Computed values

Q: What does the Bethe-Salpeter equation (on r²SCAN's bands) give for CuNbOF$_4$ (space group C2, #5)?
A: The lowest singlet exciton binding energy from the Bethe–Salpeter equation is 0.818 eV, the energy of the first bright exciton relative to the lowest singlet exciton is 0.000 meV, the energy of the first non-dark singlet exciton relative to the lowest singlet is 0.000 meV, the total oscillator strength of the lowest bright exciton is 0.53 per nm³, the oscillator strength f of the lowest-energy bright exciton, maximized over light polarization is 1.6 per nm³ and the singlet–triplet energy gap ΔE$_{ST}$ is 72.8 meV.

Task: estimate the rev-vdW-DF2 result for K$_3$ReNCl$_5$ (space group P1, #1).
Answer: formation energy per atom -1.42 eV/atom

Task: estimate the DFT (r2SCAN) result for Li$_2$GeO$_3$ (space group C2/c, #15).
Answer: atomic volume 8.4 Å³ per atom
Measurements on Li2GeO3 (Cmc21) find a volume of 10.66 Å³/atom (diffraction).

Task: estimate the DFT (PBEsol) result for Zr$_4$CN$_3$ (space group R$\bar{3}$m, #166).
Answer: magnetic moment per atom 0.00 μB/atom

Q: What does DFT (r2SCAN) give for MoTe$_4$I (space group P$\bar{1}$, #2)?
A: The electron density-of-states effective mass is 0.81 mₑ, the lightest principal electron mass is 0.19 mₑ, the electron effective mass in the heaviest direction is 1.00 mₑ, the vertical energy gap from the conduction band edge to the next band up is 0.88 eV, the density of states effective mass of holes m$_{dh}$ is 1.35 mₑ and the m$_h$* along the lightest direction is 0.34 mₑ.

Q: What does DFT (r2SCAN) give for scheelite-type SmVO$_4$?
A: The clamped-ion dielectric permittivity ε(∞) is 4.56, the lowest optical phonon frequency is 116 cm^-1, the highest optical phonon frequency for q → 0 including the nonanalytic term is 920 cm^-1 and the Reststrahlen band width (Re ε < 0) within 770–1250 cm⁻¹ is 113 cm^-1.

Q: What does an optimally tuned hybrid (PBE-based, with a spin-orbit correction) give for SrCd$_2$P$_2$ (space group P$\bar{3}$m1, #164)?
A: The computed difference between the minimum direct gap and the fundamental gap with the optimally tuned hybrid functional is 0.00 eV.

Task: estimate the DFT (r2SCAN) result for Zr$_3$NbGa$_2$ (space group P$\bar{3}$m1, #164).
Answer: magnetic moment per atom 0.00 μB/atom

Task: estimate the r²SCAN+rVV10 result for Co2TaTe2 (space group Pnma).
Answer: maximum local magnetic moment 1.12 μB, saturation magnetic polarisation J$_s$ 0.00 T, magnitude of the spin polarization at the Fermi level 0.0 % and lowest energy among non-FM spin configurations, referenced to FM -20 meV per magnetic atom

Task: estimate the DFT (r2SCAN) result for BaLa$_2$ZnS$_5$ (space group I4/mcm, #140).
Answer: mean κ$_{lat}$ at 300 K with no phonon–isotope scattering (r2SCAN phonon BTE) 1.39 W m-1 K-1 and four-phonon scattering fraction for heat-carrying modes at 300 K from the Boltzmann transport equation with r2SCAN 9 %

Task: estimate the r²SCAN+rVV10 result for Be$_2$B$_3$P$_7$O$_{24}$ (space group C222, #21).
Answer: formation energy per atom -2.49 eV/atom

Task: estimate the Boltzmann equation in PET-MAD, on a structure that the potential relaxed and DFT didn't result for Rb2LiCl3 (space group Pnma) (temperature: 300).
Answer: direction-averaged lattice thermal conductivity at 300 K from the phonon BTE with a machine-learning interatomic potential 0.68 W m-1 K-1, κ$_L$ along the highest-κ$_L$ direction (BTE, MLIP, 300 K) 0.85 W m-1 K-1, smallest principal value of the MLIP-based BTE lattice thermal conductivity tensor at 300 K 0.54 W m-1 K-1, ratio of maximum to minimum directional lattice thermal conductivity at 300 K from the Boltzmann transport equation with a machine learning interatomic potential 1.57, directionally averaged lattice thermal conductivity κ$_L$ of the isotopically pure crystal at 300 K from the phonon BTE with an ML potential 0.69 W m-1 K-1 and MLIP-BTE average phonon linewidth normalized by frequency at 300 K 5.2 %

Task: estimate the hybrid DFT (HSE06) result for YGaSb$_2$O$_8$ (space group P2/c, #13).
Answer: computed smallest direct gap 3.67 eV and ρ$_{calc}$ 6.38 g cm⁻³

Q: What does r²SCAN+D4 give for VTe4I (space group P-1)?
A: The electron effective mass is 1.05 mₑ.

Q: What does r²SCAN+rVV10 give for InTaS$_2$ (space group P$\bar{6}$m2, #187)?
A: The fraction of incident solar radiation absorbed by a flat surface is 52 %, the Q$_{LSP}$ (−ε′/ε″) at 633 nm is 0.00 and the reflectivity R(λ = 633 nm) is 37 %.

Q: What does r²SCAN+D4 with independent particles and r²SCAN+D4's gap give for WMoS$_4$ (space group P$\bar{6}$m2, #187)?
A: The electronic contribution to the relative permittivity at the independent-particle level is 12.15 and the spread in the absorption edge across light polarizations is 0.66 eV.